First-principles data

ScSbSTe$_{2}$, 2D sheet by LAK -> enthalpy of formation -0.8 eV per atom
FePt$_{3}$ (space group P4/mmm) by MACE-MPA-0 (machine-learned potential) -> enthalpy of formation -0.2 eV per atom; vs measured: FePt3 (Pm-3m): formation enthalpy -82.6 kJ/mol (give or take 0.024)
IrAuAg2 (space group Pmm2) by PET-OMat-S (machine-learned potential) -> enthalpy of formation 0.3 eV per atom
ordered AgSn$_{0.5}$Si$_{0.5}$ (space group Pmn2$_{1}$) by r²SCAN -> enthalpy of formation 0.3 eV per atom
LaCuPb (space group P63/mmc) by MACE-MPA-0 (machine-learned potential) -> enthalpy of formation -0.4 eV per atom
Al2AsSb (space group R3m) by PBE+D2 -> enthalpy of formation -0.3 eV per atom
Ca$_{2}$TiSnO$_{6}$ (space group Pmm2) by r²SCAN -> enthalpy of formation -2.9 eV per atom
WMoN2 (space group C2/m) by revPBE (remark: doubtful: it includes the strain energy of another functional's geometry) -> enthalpy of formation -0.4 eV per atom
FeMnB$_{8}$ (space group P2/m) by WC (remark: doubtful: it includes the strain energy of another functional's geometry) -> enthalpy of formation -0.3 eV per atom
PbSn$_{4}$SeTe$_{4}$ (space group I4mm) by GGA-PBEsol (remark: doubtful: it includes the strain energy of another functional's geometry) -> enthalpy of formation -0.3 eV per atom
NbRu$_{3}$Al$_{2}$ (space group P$\bar{3}$m1) by r²SCAN (remark: doubtful: it includes the strain energy of another functional's geometry) -> enthalpy of formation -0.7 eV per atom
Ba$_{2}$CaCl$_{6}$ (space group I4/mmm) by GGA-PBE -> enthalpy of formation -2.4 eV per atom
ordered Ba$_{0.5}$Sr$_{0.5}$Ga$_{2}$Te$_{4}$ (space group C2) by PET-OMat-S (machine-learned potential) -> enthalpy of formation -0.8 eV per atom
GaY2BN4 (space group P3m1) by PET-OMAD-S (machine-learned potential) -> enthalpy of formation -0.7 eV per atom
Hg$_{2}$H (space group P$\bar{3}$m1) by PBE+D3 -> enthalpy of formation 0.4 eV per atom
ordered TiS$_{1.75}$Te$_{0.25}$ (space group R3m) by MACE-MPA-0 (machine-learned potential) -> enthalpy of formation -1.2 eV per atom
HfGe$_{3}$Si$_{2}$N$_{8}$ (space group Pm) by GGA-PBEsol -> enthalpy of formation -0.7 eV per atom
Ti$_{2}$CuAl (space group P4/mmm) by PET-OMAD-S (machine-learned potential) -> enthalpy of formation -0.2 eV per atom
PbTa3C2Ge2 (space group Cmm2) by MS2 (remark: doubtful: it includes the strain energy of another functional's geometry) -> enthalpy of formation 0.6 eV per atom
AlCrO$_{3}$ (space group R3c) by GGA-PBE -> enthalpy of formation -2.4 eV per atom
WMo$_{2}$VS$_{8}$ (space group Pm) by PBE+D3(BJ) -> enthalpy of formation -0.8 eV per atom
ordered Ba$_{0.5}$Sr$_{0.5}$Mg$_{2}$ (space group P6$_{3}$mc) by GGA-PBEsol -> enthalpy of formation -0.1 eV per atom
RuNiSi4 (space group R-3m) by WC (remark: doubtful: it includes the strain energy of another functional's geometry) -> enthalpy of formation -0.4 eV per atom
cubic Cs$_{2}$AgInBr$_{6}$ by GGA-PBE -> enthalpy of formation -1.2 eV per atom
Ta2V2C3Si (space group R3m) by PET-OMAD-S (machine-learned potential) -> enthalpy of formation -0.6 eV per atom
Ga$_{6}$P$_{3}$As$_{2}$Sb (space group P1) by PBEsol+D3 -> enthalpy of formation -0.3 eV per atom
Ta$_{2}$MoN$_{3}$ (space group P$\bar{6}$2m) by MACE-MPA-0 (machine-learned potential) -> enthalpy of formation -0.8 eV per atom
cubic FeIrPt2 (space group Fm-3m) by DFT-LDA (remark: doubtful: it includes the strain energy of another functional's geometry) -> enthalpy of formation 0.3 eV per atom
BaCO3 (space group C2/m) by GGA-PBE -> enthalpy of formation -2.2 eV per atom; vs measured: BaCO3 (witherite, Pnma): formation enthalpy -1219 kJ/mol (298 K)
FeCo$_{2}$Ni (space group P4/mmm) by LAK (remark: doubtful: it includes the strain energy of another functional's geometry) -> enthalpy of formation -0.1 eV per atom
TiSi$_{2}$N$_{4}$ (space group Cc) by GGA-PBEsol (remark: doubtful: it includes the strain energy of another functional's geometry) -> enthalpy of formation -1.1 eV per atom
ordered WS$_{1.5}$Se$_{0.5}$ (space group P2/m) by r2SCAN+D3(BJ) -> enthalpy of formation -0.9 eV per atom